{"compound": "lithium chloride", "space_group": "P4/nmm", "method": "optB86b-vdW", "volume [Å³/atom]": 19, "lab value": "LiCl (Fm-3m): volume = 17.00 Å³/atom (diffraction)"}
{"compound": "GaP, doped with 10^20.1 cm⁻³ Be, grown at 1000 °C with anion share 0.6", "method": "VASP (PBEsol with hybrid band edges)", "decimal logarithm of the hole number density per cubic centimetre": 19.48, "acceptor energy level [eV]": 0.0392, "solute supersaturation Δμ [eV]": 0.134}
{"compound": "Rh₂CsAs₂", "space_group": "I4/mmm", "method": "r2SCAN+rVV10", "volume [Å³/atom]": 23}
{"compound": "tetragonal germanium arsenide", "method": "r2SCAN+rVV10", "mass per unit volume [g/cm³]": 6.09, "energy above the lowest-energy combination of other phases [meV atom⁻¹]": 118, "cohesive energy [eV per atom]": 3.50, "D(EF) [per eV per atom]": 0.23, "lab value": "density = 6.1 g/cm³ (tetragonal high-pressure phase (distorted NaCl), quenched, X-ray density)"}
{"compound": "titanium on a film of 3 BeTe atomic layers on (110)-oriented GaAs", "method": "DFT (PBEsol)", "log₁₀ of the areal density of midgap states [per eV and cm²]": 13.10, "separation work [J m⁻²]": 0.929}
{"compound": "Cd₂TlCl₇", "space_group": "R3̄m", "method": "r2SCAN+rVV10", "mass per unit volume [g/cm³]": 3.92, "energy above the lowest-energy combination of other phases [meV atom⁻¹]": 110, "cohesive energy [eV per atom]": 2.54}
{"compound": "Rb₂SiCl₆", "space_group": "Fm3̄m", "method": "r2SCAN+rVV10", "electron density-of-states effective mass [m_e]": 0.55, "m*e along the lightest axis [m_e]": 0.57, "electron effective mass in the heaviest direction [m_e]": 0.57, "splitting between the lowest and next conduction bands at the conduction band minimum [eV]": 3.14, "valence-band DOS effective mass [m_e]": 7.64, "smallest principal effective mass of holes [m_e]": 2.12}
{"compound": "AlSrLi₃S₄", "space_group": "P2₁/m", "method": "PBEsol, at the ground state's structure", "estimated EC − E_5d(Ce³⁺) [eV]": 1.32}
{"compound": "Ir3B2", "space_group": "I4/mmm", "method": "DFT-LDA", "net magnetic moment μ [μB per atom]": 0.0}
{"compound": "Gd2Co2I", "space_group": "P-6m2", "method": "r2SCAN meta-GGA", "formation energy per atom [eV per atom]": -0.6}
{"compound": "HfO2: monoclinic HfO2 with 3 H added, in charge state +1, structure 74d034", "method": "Our DFT code (PBEsol)", "total energy change from the initial state [eV]": -0.25}
{"compound": "Sn₂Au₁₀Ba₅Rb₂", "space_group": "R3̄m", "system": "no spin", "method": "DFT (PBE)", "volume [Å³/atom]": 34}
{"compound": "Zn₂BO₄H(1 0 0) slab", "space_group": "P2₁", "method": "r2SCAN+rVV10", "ionisation energy [eV]": 6.3}
{"compound": "CmZnAsO", "space_group": "P4/nmm", "method": "r2SCAN meta-GGA", "volume [Å³/atom]": 18}
{"compound": "Ni₂CoTi", "space_group": "P4/mmm", "method": "r2SCAN meta-GGA", "largest site-resolved magnetic moment [Bohr magnetons]": 0.95, "magnetisation μ0M [T]": 0.22, "absolute spin polarisation at the Fermi level [%]": 87, "ferromagnetic stabilization energy relative to the lowest competing magnetic order [meV per magnetic atom]": 58}
{"compound": "PtBeF₆", "space_group": "R3̄", "method": "r2SCAN meta-GGA", "mass per unit volume [g/cm³]": 6.48, "energy above the lowest-energy combination of other phases [meV atom⁻¹]": 52, "cohesive energy [eV per atom]": 4.01}